DFT results

Within PBEsol, TiVSi2 [No. 71] ([001] axis strained by +3%, remaining dimensions unchanged) is found to have a mean distance to the nearest neighbour of 2.558 Å, a shortest distance from Ti to its first shell of neighbours of 2.582 Å and a longest distance from Ti to its first shell of neighbours of 2.837 Å.
Within PBE, GeBiGaSe4 [I-4m2] is found to have a formation energy of -0.20 eV/atom.
Within PET-OMAD-S (machine-learned potential), In2GaPAs2 [P3m1] is found to have a shear modulus (Hill average) of 28.06 GPa, a Young's modulus (Hill average) of 72.70 GPa, an elastic constant C11 of 100.3 GPa, an elastic constant C12 of 39.87 GPa, an elastic constant C13 of 34.01 GPa and an elastic constant C33 of 117.7 GPa.
NaLiMg2F6 [Amm2] (at 2.5 GPa) was studied in PBEsol, where its hole mass (harmonic mean over directions) equals 2.188 m_e.
Within MACE-MPA-0+D3(BJ) (machine-learned potential), ScLuO3 [No. 155] is found to have an elastic constant C44 of 85.93 GPa, a Poisson's ratio (Hill average) of 0.290, a longitudinal speed of sound in a polycrystal of 6.243 km/s, a transverse speed of sound in a polycrystal of 3.395 km/s and an elastic Debye temperature of 485.4 K.
Within MACE-MPA-0+D3(BJ) (machine-learned potential), ordered Ca0.5Sr0.5O2 [No. 12] is found to have a volume of 13.9 Å³/atom.
niobium phosphide (NbP) [No. 194] (at the lattice parameters of VP) was studied in LDA, where its density of states within about 0.2 eV of the Fermi level equals 0.351 states/eV per atom and its mean Fermi velocity equals 4.329 10⁵ m/s.
MgCd4O5 [P63mc] was studied in SevenNet-l3i5 (machine-learned potential), where its lowest optical phonon at the zone centre (negative if imaginary) equals 20.21 cm⁻¹.
W2MoN3 [No. 155] (ordering with R32 symmetry, 67% of pairs unlike) was studied in PW91, where its density of states within about 0.4 eV of the Fermi level equals 0.532 states/eV per atom.
PbCdSe2 [No. 187] was studied in rev-vdW-DF2, where its density equals 5.687 g/cm³, its mean distance to the nearest neighbour equals 2.726 Å, its lattice constant a equals 4.319 Å, its lattice constant c equals 17.26 Å and its mean distance from the Cd site to its 3 nearest neighbours equals 2.588 Å.
ScVAs2Br2 [Pm] (+1.5% uniaxial strain along [010]) was studied in LDA, where its theoretical smallest direct gap equals 0.641 eV.
zinc-blende Si0.5Ge0.5 [No. 216] was studied in SevenNet-0 (machine-learned potential), where its volume equals 21.9 Å³/atom.
ordered Ga0.5Al0.5As [No. 156] was studied in PBE+D3(BJ), where its theoretical band gap equals 0.78 eV.
Within GW (G0W0@PBE), NaAgCl2 [P4/mmm] (+1.6% biaxial strain in the (110) plane) is found to have a theoretical smallest direct gap of 5.273 eV.
La3YO6 [No. 8] ((001)-plane biaxial strain: +2%, cell clamped out of plane) was studied in PBEsol, where its energy relative to the unstrained cell equals 10.92 meV/atom and its mean in-plane stress, positive in tension equals 5.761 GPa.
Within r²SCAN, SnSSe [No. 9] (-1.6% uniaxial strain parallel to [010]) (remark: doubtful) is found to have a hole mass (harmonic mean over directions) of 0.601 m_e.
Within r²SCAN+rVV10, body-centered cubic titanium is found to have a volume of 17.1 Å³/atom. In the lab, it shows a volume of 17.68 Å³/atom (298 K, diffraction).
BaSrHf2O6 [No. 123] ((110) plane strained biaxially by +1%) was studied in PET-OMAD-S (machine-learned potential), where its volume equals 14.2 Å³/atom.
CaZn2Cu3 [No. 65] (+1.5% uniaxial strain parallel to [100]) was studied in PW91, where its volume equals 16.3 Å³/atom.
In2BAlN4 [No. 8] was studied in PBE, where its lowest optical phonon at the zone centre (negative if imaginary) equals -372.8 cm⁻¹.
InGaAsSb [No. 6] ((010) plane strained biaxially by -1.5%) was studied in PET-MAD-S 1.6 (machine-learned potential), where its volume equals 28.1 Å³/atom.
Bi4S3Te3 [R3m] was studied in MACE-MPA-0+D3(BJ) (machine-learned potential), where its volume equals 29.6 Å³/atom.
Within LDA, a sheet of Ge2PBr (+2.4% uniaxial strain along a shortest lattice vector, other dimensions held) is found to have a theoretical smallest direct gap of 1.069 eV.
Within PBE, MnCo2 [No. 164] is found to have a density of states within about 0.2 eV of the Fermi level of 1.565 states/eV per atom and a mean Fermi velocity of 2.823 10⁵ m/s.